At the r²SCAN+D3(BJ)-ATM level, Bi4O3S3 [C2, #5] shows a formation energy from the elements of -0.80 eV per atom. At the PBE level, ordered Mg0.5Zn0.5O [P3m1, #156] shows a B0 of 121 GPa. According to PBEsol, ordered AlAs0.5Sb0.5 [P-4m2, #115] has an elastic modulus C13 of 46.39 GPa, an elastic modulus C33 of 91.85 GPa and an elastic modulus C44 of 42.20 GPa. At the PBEsol level, an ultrathin sheet of ordered W0.5Mo0.5S2 shows a CBM depth below vacuum of 4.17 eV. In experiments on VO2 (C2/m), a = 12.093, b = 3.702, c = 6.433 Å (on the paper's own axes) and the density is 4.05 g/cm³ (VO2(B)). According to PBEsol, VO2(B) [C2/m] has an a-axis length of 11.88 angstrom, a cell length b of 3.703 angstrom, a length of lattice vector c of 6.320 angstrom, a D_calc of 4.145 g/cm^3, a mean nearest-neighbour (NN) spacing of 1.805 angstrom and a β angle of the conventional unit cell of 107.0 deg. In the lab, Ca2Si (Pnma) shows a band gap of 0.9 eV (298 K, from conductivity slope or optical absorption edge, not stated which). At the PBE0@PBE level, antifluorite Ca2Si shows a calculated minimum direct band gap of 1.770 eV. According to LAK, TaNbO5 [Pm, #6] (at 8 GPa) has a calculated minimum direct band gap of 3.642 eV. According to r2SCAN, NiPd [Pm-3m, #221] (remark: without LO-TO splitting) has a maximum zone-center phonon frequency (no LO-TO splitting) of 210 cm⁻¹. At the PBEsol level, HfSnO4 [R-3m, #166] shows a calculated minimum direct band gap of 2.843 eV. At the PBEsol level, TiC [P63/mmc, #194] (+2% biaxial strain in the (10-10) plane, other dimensions held) (remark: doubtful) shows a total energy per atom referenced to zero strain of 13.82 meV per atom. According to r2SCAN, La4Y2O9 [R3, #146] (+1% biaxial strain in the (0001) plane) (remark: without LO-TO splitting) has a maximum zone-center phonon frequency (no LO-TO splitting) of 537 cm⁻¹. At the PBEsol level, CdZnGeO4 [Pmc21, #26] shows a formation energy from the elements of -1.47 eV per atom.